{"compound": "LaRu2Ga2B", "space_group": "P4/mmm", "system": "Cd substituting for Ga, 1 in 8", "method": "r2SCAN meta-GGA", "lattice constant a [Å]": 4.209, "lattice constant c [Å]": 5.674, "mean distance from the doped site to its 5 nearest neighbours [Å]": 2.719, "change in volume per atom [%]": 1.390}
{"compound": "Fr₃K₂AgSb₂ (francium potassium silver antimonide)", "space_group": "No. 166", "method": "r2SCAN meta-GGA", "lattice constant a [Å]": 6.350, "lattice constant c [Å]": 29.78}
{"compound": "orthorhombic Pd₂Sn", "system": "Pb at the Sn position, substitution level 1/8", "method": "r2SCAN meta-GGA", "lattice constant a [Å]": 5.720, "lattice constant b [Å]": 4.349, "lattice constant c [Å]": 8.181, "mean distance from the doped site to its 10 nearest neighbours [Å]": 2.854, "change in volume per atom [%]": 0.942}
{"compound": "CsRb₃Cd₂Sn₂ intermetallic", "space_group": "No. 6", "system": "In at the Cd position, 12.5% In doping", "method": "r2SCAN meta-GGA", "lattice constant a [Å]": 7.122, "lattice constant b [Å]": 6.625, "lattice constant c [Å]": 7.535, "mean distance from the doped site to its 2 nearest neighbours [Å]": 2.781, "change in volume per atom [%]": -0.626}
{"compound": "AlSbSe₄", "space_group": "No. 12", "method": "rVV10", "lattice constant a [Å]": 11.95, "lattice constant b [Å]": 3.818, "lattice constant c [Å]": 6.622}
{"compound": "Cs₂Ge₃Te₅", "space_group": "No. 12", "system": "Sr at the Cs position, substitution level 1/6", "method": "r2SCAN meta-GGA", "lattice constant a [Å]": 16.93, "lattice constant b [Å]": 4.535, "lattice constant c [Å]": 11.24, "mean distance from the doped site to its 11 nearest neighbours [Å]": 3.917, "change in volume per atom [%]": -2.914}
{"compound": "VBr₂I", "space_group": "No. 63", "system": "Se at the Br position, substitution level 1/16", "method": "r²SCAN+D3(BJ)", "remark": "doubtful: the cells may be in different spin or electronic states, so their differences needn't come from the stated change", "lattice constant a [Å]": 11.31, "lattice constant b [Å]": 6.910, "lattice constant c [Å]": 6.269, "change in volume per atom [%]": -0.362}
{"compound": "In₂GaAlS₆ (indium gallium aluminum sulfide)", "space_group": "No. 15", "system": "Ge at the Ga position, substitution level 1/4", "method": "r2SCAN meta-GGA", "lattice constant a [Å]": 11.55, "lattice constant b [Å]": 15.88, "lattice constant c [Å]": 5.827, "mean distance from the doped site to its 4 nearest neighbours [Å]": 2.224, "change in volume per atom [%]": 0.205}
{"compound": "filled skutterudite ThPt₄Ge₁₂", "method": "r2SCAN meta-GGA", "lattice constant a [Å]": 8.628, "experiment": "a = 8.593 Å (powder, 300 K, X-ray diffraction)"}
{"compound": "BN", "space_group": "F-43m", "system": "Cu substituting for B, 1 in 27", "method": "r2SCAN meta-GGA", "lattice constant a [Å]": 3.643, "mean distance from the doped site to its 4 nearest neighbours [Å]": 1.801, "change in volume per atom [%]": 2.805}
{"compound": "InSnSb (indium tin antimonide)", "space_group": "No. 160", "system": "Pt at the In position (site 1 of 2), substitution level 1/8", "method": "r2SCAN meta-GGA", "lattice constant a [Å]": 4.253, "lattice constant c [Å]": 33.36, "mean distance from the doped site to its 6 nearest neighbours [Å]": 2.777, "change in volume per atom [%]": -2.709}
{"compound": "Ti4Co7Ge6", "space_group": "Im-3m", "system": "Zn substituting for Ge, 1 in 12", "method": "r2SCAN meta-GGA", "lattice constant a [Å]": 7.587, "mean distance from the doped site to its 5 nearest neighbours [Å]": 2.453, "change in volume per atom [%]": -0.164}
{"compound": "TaIr intermetallic", "space_group": "No. 51", "system": "Ge at the Ir position (site 1 of 2), substitution level 1/12", "method": "r2SCAN meta-GGA", "lattice constant a [Å]": 13.80, "lattice constant b [Å]": 2.855, "lattice constant c [Å]": 4.829, "mean distance from the doped site to its 12 nearest neighbours [Å]": 2.828, "change in volume per atom [%]": -0.043}
{"compound": "IrCuAl₆ intermetallic", "space_group": "No. 123", "method": "r2SCAN meta-GGA", "lattice constant a [Å]": 3.858, "lattice constant c [Å]": 7.786}
{"compound": "Sc₄CS₃", "space_group": "No. 139", "method": "r2SCAN meta-GGA", "lattice constant a [Å]": 5.092, "lattice constant c [Å]": 10.26}
{"compound": "Pd2CuAl", "space_group": "I4/mmm", "system": "Fe substituting for Pd, 10% Fe", "method": "DFT (PBEsol)", "lattice constant a [Å]": 3.979, "lattice constant c [Å]": 6.711, "mean distance from the doped site to its 12 nearest neighbours [Å]": 2.651, "change in volume per atom [%]": -0.895}
{"compound": "SrBi₂O₆ (strontium bismuth oxide)", "space_group": "No. 162", "system": "Ge at the Bi position, substitution level 1/6", "method": "r2SCAN meta-GGA", "lattice constant a [Å]": 5.476, "lattice constant c [Å]": 5.366, "mean distance from the doped site to its 6 nearest neighbours [Å]": 1.903, "change in volume per atom [%]": -3.378}
{"compound": "Na5LaW4O16", "space_group": "I41/a", "system": "Cd substituting for Na (6-fold site), 1 in 10", "method": "HSE06 hybrid DFT", "lattice constant a [Å]": 11.75, "lattice constant c [Å]": 11.55, "mean distance from the doped site to its 6 nearest neighbours [Å]": 2.542, "change in volume per atom [%]": 1.051}
{"compound": "Li₃BrI₂", "space_group": "No. 44", "system": "Te at the I position, substitution level 1/18", "method": "HSE06 hybrid DFT", "lattice constant a [Å]": 4.353, "lattice constant b [Å]": 13.27, "lattice constant c [Å]": 6.252, "mean distance from the doped site to its 4 nearest neighbours [Å]": 2.810, "change in volume per atom [%]": -0.019}
{"compound": "In₅AlAs₆ (indium aluminum arsenide)", "space_group": "No. 146", "method": "r2SCAN meta-GGA", "lattice constant a [Å]": 7.368, "lattice constant c [Å]": 21.00}
{"compound": "stannite Cu₂ZnSiTe₄", "space_group": "No. 121", "system": "Br at the Te position, substitution level 1/16", "method": "r2SCAN meta-GGA", "lattice constant a [Å]": 5.983, "lattice constant c [Å]": 11.95, "mean distance from the doped site to its 4 nearest neighbours [Å]": 2.699, "change in volume per atom [%]": 0.539}
{"compound": "Cu₆MnO₈ (copper manganese oxide)", "space_group": "No. 139", "system": "Li at the Cu position, substitution level 1/12", "method": "r2SCAN meta-GGA", "lattice constant a [Å]": 6.379, "lattice constant c [Å]": 9.038, "mean distance from the doped site to its 4 nearest neighbours [Å]": 2.021, "change in volume per atom [%]": -0.619}
{"compound": "Ta₂Ge (tantalum germanide)", "space_group": "No. 62", "method": "r2SCAN meta-GGA", "lattice constant a [Å]": 6.803, "lattice constant b [Å]": 3.523, "lattice constant c [Å]": 8.444}
{"compound": "ZrTi2SnSe8", "space_group": "P2/m", "method": "r²SCAN+D3(BJ)", "lattice constant a [Å]": 6.060, "lattice constant b [Å]": 7.404, "lattice constant c [Å]": 6.424, "density [g/cm³]": 5.401, "mean distance to the nearest neighbour [Å]": 2.591, "β of the conventional cell [°]": 90.44}
{"compound": "triclinic CuWO₄", "space_group": "No. 2", "system": "Fe at the Cu position, substitution level 1/4", "method": "r2SCAN meta-GGA", "remark": "not the ground state", "lattice constant a [Å]": 4.663, "lattice constant b [Å]": 4.892, "lattice constant c [Å]": 5.781, "mean distance from the doped site to its 4 nearest neighbours [Å]": 1.973, "change in volume per atom [%]": -1.496}
{"compound": "MnFe₆Ge₆ (manganese iron germanide)", "space_group": "No. 191", "system": "Ga at the Ge position (site 1 of 3), 5.56% Ga doping", "method": "DFT (PBEsol)", "lattice constant a [Å]": 4.928, "lattice constant c [Å]": 7.906, "mean distance from the doped site to its 6 nearest neighbours [Å]": 2.445, "change in volume per atom [%]": 0.149}
{"compound": "Fe₂CoNi₉ intermetallic", "space_group": "No. 123", "system": "Mn at the Co position, substitution level 1/4", "method": "r2SCAN meta-GGA", "lattice constant a [Å]": 3.516, "lattice constant c [Å]": 10.51, "mean distance from the doped site to its 12 nearest neighbours [Å]": 2.506, "change in volume per atom [%]": 0.496}
{"compound": "Ti₂In₅ intermetallic", "space_group": "No. 127", "system": "Ag at the In position (site 1 of 2), substitution level 1/20", "method": "r2SCAN meta-GGA", "lattice constant a [Å]": 10.04, "lattice constant c [Å]": 2.967, "mean distance from the doped site to its 10 nearest neighbours [Å]": 2.942, "change in volume per atom [%]": -0.481}
{"compound": "alpha-GeSe", "space_group": "Pnma", "method": "rVV10", "lattice constant a [Å]": 11.27, "lattice constant b [Å]": 3.937, "lattice constant c [Å]": 4.526, "experiment": "a = 4.44, b = 3.86, c = 10.81 Å (orthorhombic layered, on the paper's own axes)"}
{"compound": "La₃Ru intermetallic", "space_group": "No. 62", "method": "r2SCAN meta-GGA", "lattice constant a [Å]": 7.259, "lattice constant b [Å]": 10.05, "lattice constant c [Å]": 6.837}
{"compound": "NaP₂SbS₆", "space_group": "No. 4", "system": "N at the S position (site 5 of 6), substitution level 1/24", "method": "r2SCAN meta-GGA", "lattice constant a [Å]": 6.484, "lattice constant b [Å]": 7.670, "lattice constant c [Å]": 9.417, "mean distance from the doped site to its nearest neighbour [Å]": 1.585, "change in volume per atom [%]": -1.491}
{"compound": "Sr₃In₁₁ intermetallic", "space_group": "No. 12", "system": "Pb at the In position (10-fold site), substitution level 1/22", "method": "DFT (PBEsol)", "lattice constant a [Å]": 12.26, "lattice constant b [Å]": 14.33, "lattice constant c [Å]": 4.837, "mean distance from the doped site to its 10 nearest neighbours [Å]": 3.302, "change in volume per atom [%]": 1.101}